Computed values

Calculations on ZnCuY₄ [P4/mmm, tetragonal] (on the lattice of Y4AgZn) with r2SCAN (remark: without LO-TO splitting) yield a top optical phonon of 138 cm⁻¹.

With LDA, we obtain for Sn₂Sb₂STe₄ [P-3m1, trigonal] (remark: without LO-TO splitting) a top optical phonon of 194 cm⁻¹.

With PET-OMat-S (machine-learned potential), we obtain for V6Ge2P [P-62m] (remark: without LO-TO splitting) a top optical phonon of 494 cm⁻¹.

With r2SCAN, we obtain for Cs₂TeCl₄I₂ [I4/mmm, tetragonal] (at 4.5 GPa) (remark: without LO-TO splitting) a top optical phonon of 288 cm⁻¹.

Calculations on Mo₈SiGe₃ [P422, tetragonal] with HSE06 (remark: without LO-TO splitting) yield a top optical phonon of 424 cm⁻¹.

Calculations on HgCd₃Te₄ [P-4m2, tetragonal] with PBEsol (remark: without LO-TO splitting) yield a top optical phonon of 155 cm⁻¹.

Calculations on Ga₂ZnSe₄ [P-42m, tetragonal] with LDA (remark: without LO-TO splitting) yield a top optical phonon of 274 cm⁻¹. In experiments on Ga2ZnSe4 (alloy, I-42m), the highest zone-centre phonon is 260.4 cm⁻¹ (room-temperature Raman).

Calculations on Be₄HgS₅ [I-4m2, tetragonal] (-1% uniaxial strain along [110]) with r2SCAN (remark: without LO-TO splitting) yield a top optical phonon of 642 cm⁻¹.

With PET-OMat-S (machine-learned potential), we obtain for CuAu2Zn [P4mm] (remark: without LO-TO splitting) a top optical phonon of 174 cm⁻¹.

With r2SCAN, we obtain for WMoSc₂Mg₂O₈ [C2/m, monoclinic] (+1.5% uniaxial strain along [010], other dimensions held) (remark: not the ground state; without LO-TO splitting) a top optical phonon of 645 cm⁻¹.

With PET-OMat-S (machine-learned potential), we obtain for Be₂Na₂PAs [P-6m2, hexagonal] (remark: without LO-TO splitting) a top optical phonon of 614 cm⁻¹.

With MACE-MPA-0 (machine-learned potential), we obtain for ZnCdSn2P3As [P1] (+1% biaxial strain in the (001) plane) (remark: without LO-TO splitting) a top optical phonon of 313 cm⁻¹.

Calculations on In₂AuPd [P4/mmm, tetragonal] (at 15 GPa) with SevenNet-l3i5 (machine-learned potential) (remark: doubtful: it relaxed to a cell whose proportions differ from the given one's by over 8%; without LO-TO splitting) yield a top optical phonon of 158 cm⁻¹.

With PBEsol, we obtain for Ti₃TaSi₄ [Pmm2, orthorhombic] (remark: without LO-TO splitting) a top optical phonon of 422 cm⁻¹.

Calculations on CaSrO₂ [I4₁/amd, tetragonal] with SOGGA11 (remark: without LO-TO splitting) yield a top optical phonon of 335 cm⁻¹.

With PBEsol, we obtain for Al₂Ru [I4/mmm, tetragonal] (remark: without LO-TO splitting) a top optical phonon of 450 cm⁻¹.